Calculated properties

Crystal & Symmetry & Case & Method & Remark & Result & experimental value \\
\hline
LiAgGa2Te4 & I-42m, #121 & - & DD-PBE0+SOC & - & theoretical direct gap Eg,dir 0.731 eV & - \\
ZrCoPtZn & F-43m, #216 & - & MACE-MPA-0 (machine-learned potential) & without LO-TO splitting & highest-frequency Γ mode without LO–TO splitting 200 cm^-1 & - \\
LaInSe2 & P2_1, #4 & - & AM05 & - & volume per atom 26.5 Å³ per atom & - \\
YCuSn & P63mc & on the lattice of ZrCuSn & HISS & - & theoretical VBM–CBM gap 0.00 eV & - \\
Ir10NiPt & I4/mmm & - & SevenNet-0 (machine-learned potential) & - & volume per atom 14.5 Å³ per atom & - \\
GeO2 & I41/amd & - & r2SCAN & - & theoretical direct gap Eg,dir 3.901 eV & GeO2 (rutile, P42/mnm): band gap = 4.68 eV (10 K, optical absorption) \\
VPd2Pt & P4/mmm, #123 & - & SCAN & - & magnetic moment per atom 0.34 μ_B/atom & - \\
Mn2CoSn3 & Cmmm, #65 & - & r2SCAN & - & softest optical mode frequency at q = 0 (negative if unstable) 82.18 cm^-1 & - \\
In6PSb5 & C222, #21 & - & PBEsol & - & transverse elastic wave velocity in the polycrystal 1.976 km s⁻¹; Debye temperature from elastic wave velocities 204.9 K & - \\
Mg2LaZnP3 & P63/mmc & - & r2SCAN & - & E_f -1.00 eV atom⁻¹ & - \\
Y4In3GaSe2 & Pm, #6 & - & MS1 & doubtful: it includes the strain energy of another functional's geometry & mixing energy relative to Y2Ga2Se and Y2In2Se in the R-3m structure 8.499 meV per atom & - \\
Nb3VZn2C2 & P3m1, #156 & - & PBEsol & - & theoretical VBM–CBM gap 0.00 eV & - \\
SrO4 & C2/c & - & MACE-MPA-0 (machine-learned potential) & doubtful: it relaxed to a cell whose proportions differ from the given one's by over 8% & volume per atom 13.0 Å³ per atom & - \\
Cs4BiSb3N4 & Cm, #8 & - & r2SCAN & - & volume per atom 37.2 Å³ per atom & - \\
VIr3Al2 & P4/mmm, #123 & - & r2SCAN & - & lattice parameter along the a axis 2.869 Å; c 9.858 Å; mass density 13.95 g/cm3; ⟨dNN⟩ 2.593 Å; mean interatomic distance between vanadium and its 12 nearest neighbouring atoms 2.743 Å & - \\
Sn3S2Se4 & P3m1, #156 & - & HSE06+D3(BJ) & - & effective mass of electrons 0.31 m₀ & - \\
Li2CdSnBr6 & R3, #146 & - & vdW-DF3-opt1 & - & E_f -1.35 eV atom⁻¹ & - \\
Y2Ni2Sn & Immm, #71 & - & r2SCAN+rVV10 & - & volume per atom 19.6 Å³ per atom & - \\
Ga4N3P & Pm, #6 & on the lattice of Al4N3P & r2SCAN0 & - & theoretical direct gap Eg,dir 1.630 eV & - \\
SrNbNO2 & P4mm & - & r2SCAN & without LO-TO splitting & highest-frequency Γ mode without LO–TO splitting 830 cm^-1 & - \\
TaNbCr4C4N2 & Imm2 & - & LDA (VWN) & - & N(E) within ~0.4 eV of EF 0.381 states/eV per atom & - \\
Zn2Al2Se3Te2 & P-3m1, #164 & - & vdW-DF3-opt2 & - & theoretical VBM–CBM gap 0.51 eV & - \\
CaB2HfO6 & R-3c, #167 & -1.2% biaxial strain in the (0001) plane & PBEsol & - & static εr 11.1 & - \\
Cs4Cd2Se3S & Cm, #8 & - & r2SCAN & - & E_f -1.22 eV atom⁻¹ & - \\